Simulation summary

Kr (No. 194), under an applied pressure of 4 GPa | r2SCAN+rVV10 | mean atomic volume: 32 Å^3/atom
Co4N (Pm-3m), +1.5% biaxial strain in the (001) plane | PBEsol | mean atomic volume: 10 Å^3/atom
Sn₄Zr₄CN (No. 12) | PBEsol | mean atomic volume: 19 Å^3/atom
Mg₃HgZnS₅ (No. 160), under biaxial strain of +0.5% in the (112̄0) plane | SevenNet-l3i5 (machine-learned potential) | mean atomic volume: 23 Å^3/atom
Pb₂Hf₇O₁₆ (No. 148) | HSE06 | mean atomic volume: 12 Å^3/atom
Hg3Zn5S6Se2 (P3m1) | Stillinger-Weber (force field) | mean atomic volume: 22 Å^3/atom
SrMg₂Au₂Al₂ (No. 166) | rev-vdW-DF2 | mean atomic volume: 23 Å^3/atom
TiAuAl (No. 194), under biaxial strain of +0.75% in the (101̄0) plane | r2SCAN+SOC | mean atomic volume: 16 Å^3/atom
Ir₄In₃Sn₃ (No. 10) | LDA | mean atomic volume: 19 Å^3/atom
BaBiBS₄ (No. 12) | PBEsol | mean atomic volume: 24 Å^3/atom; vs observed: volume = 24.76 Å³/atom (293 K, diffraction)
Sr3HfTiO7 (I4mm) | PBEsol | mean atomic volume: 14 Å^3/atom
Ca₂MnO₃ (No. 71), uniaxial [010] strain of +3.6% | PBEsol | mean atomic volume: 13 Å^3/atom
NaIn₂Br₃ (No. 71), Imm2 ordering | r2SCAN | mean atomic volume: 33 Å^3/atom
Sc₂VAsO₈ (No. 82) | CHGNet 0.3.0 (machine-learned potential) | mean atomic volume: 11 Å^3/atom
MgZnBiSbN₄ (No. 7), under biaxial strain of +2% in the (001) plane | r2SCAN | mean atomic volume: 15 Å^3/atom
Si₂C₃ (No. 12), uniaxial [100] strain of +2% | PET-MAD-S 1.6+D3(BJ) (machine-learned potential) | mean atomic volume: 10 Å^3/atom